Q: What does GGA-PBEsol give for cubic caesium calcium bromide (+0.5% uniaxial strain along [001]) (remark: without LO-TO splitting)?
A: The highest-frequency Γ mode without LO–TO splitting is 208 cm⁻¹.

Q: What does GGA-PBEsol give for ilmenite-type magnesium metagermanate (-2% uniaxial strain along [0001]) (remark: without LO-TO splitting)?
A: The highest-frequency Γ mode without LO–TO splitting is 698 cm⁻¹.
In the lab, unstrained MgGeO3 (R-3) shows a highest zone-centre phonon of 719 cm⁻¹ (powder, 293 K, Raman spectroscopy).

Task: estimate the r²SCAN result for Tl2ZrBr5I in I4mm (remark: without LO-TO splitting).
Answer: highest-frequency Γ mode without LO–TO splitting 228 cm⁻¹

Task: estimate the HSE result for MgBeSn2P2As2 in P1 (+1% biaxial strain in the (001) plane) (remark: without LO-TO splitting).
Answer: highest-frequency Γ mode without LO–TO splitting 520 cm⁻¹

Q: What does r²SCAN give for CdSiO3 (cadmium metasilicate) in Ibam (remark: without LO-TO splitting)?
A: The highest-frequency Γ mode without LO–TO splitting is 997 cm⁻¹.

Task: estimate the r²SCAN result for the tin silicide SnSi7 in Pmm2 (remark: without LO-TO splitting).
Answer: highest-frequency Γ mode without LO–TO splitting 504 cm⁻¹

Q: What does HISS+SOC give for Sn3Si3N8 in R-3m (remark: without LO-TO splitting)?
A: The highest-frequency Γ mode without LO–TO splitting is 943 cm⁻¹.

Task: estimate the r²SCAN result for MgMn2Hg2Te5 in Imm2 (on the lattice of MgCd2Hg2Te5) (remark: without LO-TO splitting).
Answer: highest-frequency Γ mode without LO–TO splitting 257 cm⁻¹

Task: estimate the DFT-LDA result for hexagonal GST-147 in P-3m1 (+2.4% uniaxial strain along [1-100]) (remark: without LO-TO splitting).
Answer: highest-frequency Γ mode without LO–TO splitting 168 cm⁻¹

Q: What does optB88-vdW give for ZrS2 (zirconium(IV) sulfide) in R-3m (on the lattice of ZrSe2) (remark: without LO-TO splitting)?
A: The highest-frequency Γ mode without LO–TO splitting is 292 cm⁻¹.
Experiment gives unstrained ZrS2 (P-3m1) a highest zone-centre phonon of 335 cm⁻¹ (Raman at room temperature).

Task: estimate the PET-OMat-S (machine-learned potential) result for L12 NbRh3 (-1% biaxial strain in the (111) plane) (remark: without LO-TO splitting).
Answer: highest-frequency Γ mode without LO–TO splitting 223 cm⁻¹

Q: What does GGA-PBEsol give for GaB2As2Sb in Imm2 (remark: without LO-TO splitting)?
A: The highest-frequency Γ mode without LO–TO splitting is 641 cm⁻¹.

Q: What does PET-OMAD-S (machine-learned potential) give for intermetallic SrMg2In in F-43m (remark: without LO-TO splitting)?
A: The highest-frequency Γ mode without LO–TO splitting is 191 cm⁻¹.

Task: estimate the PET-OMat-S (machine-learned potential) result for the indium gallium aluminum nitride In3GaAlN5 in R3m (+1.5% biaxial strain in the (10-10) plane) (remark: without LO-TO splitting).
Answer: highest-frequency Γ mode without LO–TO splitting 714 cm⁻¹

Task: estimate the PET-MAD-S 1.6 (machine-learned potential) result for TiRu2Ge in Fm-3m (+5.4% shear strain between [110] and [001]) (remark: without LO-TO splitting).
Answer: highest-frequency Γ mode without LO–TO splitting 245 cm⁻¹

Task: estimate the r²SCAN result for the cesium silver rhodium chloride Cs2AgRhCl6 in Fm-3m (on the lattice of Cs2KRhCl6) (remark: without LO-TO splitting).
Answer: highest-frequency Γ mode without LO–TO splitting 261 cm⁻¹

Task: estimate the r²SCAN result for ZrSc3Mo6Cr2 in R3m (remark: without LO-TO splitting).
Answer: highest-frequency Γ mode without LO–TO splitting 311 cm⁻¹

Task: estimate the SevenNet-l3i5 (machine-learned potential) result for the magnesium cadmium copper oxide MgCdCu4O6 in Pmm2 (remark: without LO-TO splitting).
Answer: highest-frequency Γ mode without LO–TO splitting 529 cm⁻¹

Q: What does GGA-PBEsol give for In2Ga2N3Sb in R3m (remark: without LO-TO splitting)?
A: The highest-frequency Γ mode without LO–TO splitting is 603 cm⁻¹.

Q: What does GGA-PBEsol give for FrBe2BO3F2 in R32 (remark: without LO-TO splitting)?
A: The highest-frequency Γ mode without LO–TO splitting is 1283 cm⁻¹.

Task: estimate the r²SCAN result for Ga4NP2As in R3m (at 6 GPa) (remark: without LO-TO splitting).
Answer: highest-frequency Γ mode without LO–TO splitting 613 cm⁻¹

Q: What does SevenNet-0 (machine-learned potential) give for Mg2CdBN3 in P63/mmc (remark: without LO-TO splitting)?
A: The highest-frequency Γ mode without LO–TO splitting is 1831 cm⁻¹.

Task: estimate the HSE12 result for the gold bismuth telluride AuBiTe2 in R-3m (remark: without LO-TO splitting).
Answer: highest-frequency Γ mode without LO–TO splitting 122 cm⁻¹

Task: estimate the DFT-LDA result for YTlGeI6 in P312 (remark: without LO-TO splitting).
Answer: highest-frequency Γ mode without LO–TO splitting 177 cm⁻¹

Q: What does r²SCAN give for ZnN6 in C2 (+3% uniaxial strain along [100]) (remark: without LO-TO splitting)?
A: The highest-frequency Γ mode without LO–TO splitting is 2233 cm⁻¹.

Task: estimate the GGA-PBEsol result for intermetallic RuCuAl4 in R-3m (remark: without LO-TO splitting).
Answer: highest-frequency Γ mode without LO–TO splitting 315 cm⁻¹

Task: estimate the GGA-PBEsol result for InGeTe2 in R-3m (remark: without LO-TO splitting).
Answer: highest-frequency Γ mode without LO–TO splitting 147 cm⁻¹

Q: What does GGA-PBEsol give for In2GaAlSb3As in P1 (-1% biaxial strain in the (001) plane) (remark: without LO-TO splitting)?
A: The highest-frequency Γ mode without LO–TO splitting is 331 cm⁻¹.

Task: estimate the PET-OMat-S (machine-learned potential) result for Cd2Ge2P3Sb in C2 (remark: without LO-TO splitting).
Answer: highest-frequency Γ mode without LO–TO splitting 345 cm⁻¹

Task: estimate the rev-vdW-DF2 result for intermetallic Pt3Al in Fm-3m (on the lattice of Cu3Al) (remark: without LO-TO splitting).
Answer: highest-frequency Γ mode without LO–TO splitting 346 cm⁻¹

Task: estimate the GGA-PBEsol result for the yttrium aluminum indium oxide Y2AlInO6 in Cm (-3% biaxial strain in the (100) plane, other dimensions held) (remark: without LO-TO splitting).
Answer: highest-frequency Γ mode without LO–TO splitting 785 cm⁻¹

Q: What does GGA-PBEsol give for intermetallic Ni2CuSn in I4/mmm (-1% biaxial strain in the (001) plane) (remark: without LO-TO splitting)?
A: The highest-frequency Γ mode without LO–TO splitting is 249 cm⁻¹.